r2SCAN run on SrPdTl2 (space group Cmcm, #63) finished: calculated Eg = 0.00 eV
r2SCAN run on Y4NiCu3Si4 (space group P-6m2, #187) finished: average volume per atom = 18.5 Å³ per atom
r2SCAN+rVV10 run on Ba3IrN3 (space group P63/m, #176) finished: range of the plasma energy ħω_p over all directions (highest minus lowest) = 3.02 eV
r2SCAN+U+rVV10 run on ilmenite-type NaMnCl3 finished: average volume per atom = 22.9 Å³ per atom; vs experiment: volume = 23.36 Å³/atom (diffraction)
HSE06 run on (PCl4)(SeCl5) (space group P4/nmm, #129) finished: calculated Eg (direct) = 1.53 eV
HSE06 run on LiSbS2 (space group I41/amd, #141) finished: ρ_calc = 4.00 g cm⁻³
HSE06 run on Ba3HfO5 (space group Pmm2, #25) finished: calculated Eg (direct) = 4.21 eV
HSE06 run on MgSiO3 ilmenite finished: static εr = 9.3; vs experiment: MgSiO3 (phase not stated): static permittivity = 6 (ceramic, at 1 MHz)
PBEsol run on SnSbTe (space group P3m1, #156) finished: ρ_calc = 6.62 g cm⁻³, Fermi-level density of states = 0.03 per eV per atom
r2SCAN run on Zr4TcOs3 (space group Im-3m, #229) finished: logarithmic average phonon frequency ω_log in r2SCAN = 18.4 meV, twice the first moment of the Eliashberg function α²F(ω) = 44 meV²
r2SCAN+rVV10, from the Fermi surface run on WMoTe2 (space group P-6, #174) finished: average plasma frequency ωp = 0.97 eV
HSE06 run on YbCd2P2 (space group P-3m1, #164) finished: calculated Eg = 1.06 eV
r2SCAN run on Ba2ZnMoO6 (space group Fm-3m) finished: average volume per atom = 13.3 Å³ per atom
r2SCAN run on NaTlSe (space group Pnma, #62) finished: formation enthalpy = -0.83 eV atom⁻¹
r2SCAN run on ScGaAl3 (space group Cmmm) finished: formation enthalpy = -0.37 eV atom⁻¹
r2SCAN+rVV10, for the best-conducting or the mean polarisation run on NbTe2 (space group R-3m, #166) finished: Epl of the lowest plasmon mode (best-conducting or average polarization) = 18.23 eV
r2SCAN run on K2UO4 (space group I4/mmm, #139) (remark: without LO-TO splitting) finished: ω_max(Γ) = 689 cm^-1
r2SCAN run on TaGeB (space group Cmcm, #63) finished: calculated Eg = 0.00 eV
PBEsol run on ZrRuBi (space group F-43m, #216) finished: line resistivity at 8 nm linewidth and 300 K (square cross-section) = 66.9 uOhm cm
HSE06+D3 run on KBaBi (space group Pnma, #62) finished: E_hull (compound itself excluded from the hull) = 61 meV/atom
r2SCAN run on Sc5Rh4Cd7 (space group P4/mmm, #123) finished: average volume per atom = 19.2 Å³ per atom
PBEsol run on LiBe2BS4 (space group Pmn21, #31) finished: calculated Eg (direct) = 3.45 eV
PBEsol run on V3Si2 (space group P4/mbm, #127), wavelength: 633, thickness: 10 finished: b* value = 1, chroma = 2, solar-weighted absorptance of a planar surface = 43 %, visible light transmission (VLT) at 10 nm film thickness = 22 %, width of the photon-energy range with indefinite permittivity = 0.00 eV, reflectance difference between polarizations at 633 nm = 6 points
r2SCAN+rVV10 run on Na8Ni3Ga4 (space group P4/nmm, #129) finished: average volume per atom = 25.8 Å³ per atom
PBEsol run on Pt2CuAu (space group R-3m) finished: intrinsic (phonon-limited) resistivity along the easy transport direction at 300 K = 3.64 uOhm cm, electrical resistivity anisotropy ratio (max/min) = 1.13, Ziman resistivity ρe-ph at T = 77 K = 0.68 uOhm cm, relative temperature coefficient of the electron-phonon resistivity, d(ln ρ)/dT, at 300 K = 0.352 % per K, Drude relaxation time at 300 K = 27.8 fs, PBEsol plasma energy = 6.82 eV
PBEsol run on GeSb2O5 (space group C2/c) (remark: without LO-TO splitting) finished: ω_max(Γ) = 832 cm^-1
r2SCAN+D4 run on SbAsO4 (space group C2/c, #15) finished: average volume per atom = 12.3 Å³ per atom; vs experiment: SbAsO4 (P21/m): volume = 14.65 Å³/atom (diffraction)
r2SCAN run on GdMnNiB6 (space group Imm2, #44) finished: shear modulus = 150 GPa, Young's modulus = 368 GPa
HSE06+D3 run on SbSBr (space group C2/m, #12) finished: calculated Eg (direct) = 2.24 eV, ρ_calc = 5.08 g cm⁻³, E_hull (compound itself excluded from the hull) = 20 meV/atom; vs experiment: SbSBr (Pnma): optical gap = 2.22 eV (optical absorption), density = 4.94 g/cm³ (298 K, X-ray)
HSE06 run on Tl3VO4 (space group Imm2, #44) finished: calculated Eg = 3.37 eV
r2SCAN+rVV10, from the optical spectrum run on Nb3Ga2 (space group P4/mbm, #127) finished: free-carrier plasma energy = 3.74 eV
r2SCAN with spin-orbit coupling run on LaBi2Te2I5 (space group Pm, #6) finished: r²SCAN spin-splitting energy ΔE at the VBM = 165 meV, αR (VBM, r2SCAN) = 1.86 eV Å, uniaxial share of the spin texture around the valence band maximum, calculated with r2SCAN = 58 %, overall proportion of VBM spin polarization along one axis from r2SCAN = 57 %, r2SCAN spin splitting at the conduction band minimum = 238 meV